Computed values

We ran DFT (r2SCAN) on Nb14CoAl6C7 (space group P63/m) (no spin) and found that its formation enthalpy is -0.5 eV atom⁻¹. When Al7CsO2N6 (space group I-4m2) is calculated with r²SCAN+rVV10, the formation enthalpy is -1.9 eV atom⁻¹. We ran r²SCAN+rVV10 on CsLi2Sb (space group R-3m) and found that its formation enthalpy is -0.6 eV atom⁻¹. We ran r²SCAN+rVV10 on SrBi2O6 (space group P-31m) and found that its formation enthalpy is -1.5 eV atom⁻¹. When TiAl (space group C2/m) is calculated with DFT (r2SCAN), the formation enthalpy is -0.4 eV atom⁻¹. Experiment gives TiAl (P4/mmm) a formation enthalpy of -80.2 kJ/mol. We ran DFT (r2SCAN) on HgTi2O (space group P-3m1) and found that its formation enthalpy is -1.4 eV atom⁻¹. When AlCuLi2P2 (space group P-4m2) is calculated with hybrid DFT (HSE06), the formation enthalpy is -0.6 eV atom⁻¹. When Zr32O9N27 (space group P31m) is calculated with DFT (r2SCAN), the formation enthalpy is -2.2 eV atom⁻¹. When Ga5Hg4KSe6S6 (space group P1) is calculated with DFT (r2SCAN), the formation enthalpy is -0.6 eV atom⁻¹. When γ-magnesium orthogermanate is calculated with hybrid DFT (HSE06), the formation enthalpy is -2.4 eV atom⁻¹. We ran r²SCAN+rVV10 on Ti2PTe2 (space group P-3c1) and found that its formation enthalpy is -1.0 eV atom⁻¹. We ran DFT (r2SCAN) on Al6Ag2AsP3S4 (space group Pmc2_1) and found that its formation enthalpy is -0.8 eV atom⁻¹. When Bi2Sn6Cu5Ni2 (space group P-3m1) is calculated with DFT (r2SCAN), the formation enthalpy is 0.0 eV atom⁻¹. We ran DFT (r2SCAN) on PbZnTi2 (space group Cmmm) and found that its formation enthalpy is 0.1 eV atom⁻¹. When IrMnHf2 (space group Fm-3m) is calculated with DFT (r2SCAN), the formation enthalpy is -0.6 eV atom⁻¹. When BiBaCsTeO6 (space group F-43m) is calculated with DFT (r2SCAN), the formation enthalpy is -1.8 eV atom⁻¹. We ran DFT (r2SCAN) on TaRuSn2Zr12O32 (space group I-42m) and found that its formation enthalpy is -3.2 eV atom⁻¹. When CsSc3Ta2W2O16 (space group C2/c) is calculated with hybrid DFT (HSE06), the formation enthalpy is -2.9 eV atom⁻¹. We ran hybrid DFT (HSE06) on LuCs3H6 (space group P-1) and found that its formation enthalpy is -0.3 eV atom⁻¹. We ran r²SCAN+rVV10 on Li6NaCsSi8O20 (space group C2/m) and found that its formation enthalpy is -2.8 eV atom⁻¹. When Ni8P8H (space group P1) (spin-restricted) is calculated with DFT (r2SCAN), the formation enthalpy is -0.4 eV atom⁻¹. When CuNb8Si2S16F6 (space group R3m) is calculated with vdW-DF3-opt2, the formation enthalpy is -1.6 eV atom⁻¹. We ran DFT (r2SCAN) on Zr2Ge3 (space group P4_2/nmc) (spin-restricted) and found that its formation enthalpy is -0.7 eV atom⁻¹. When Mn13Ge2I24 (space group P-31c) is calculated with r²SCAN+U+rVV10, the formation enthalpy is -0.7 eV atom⁻¹.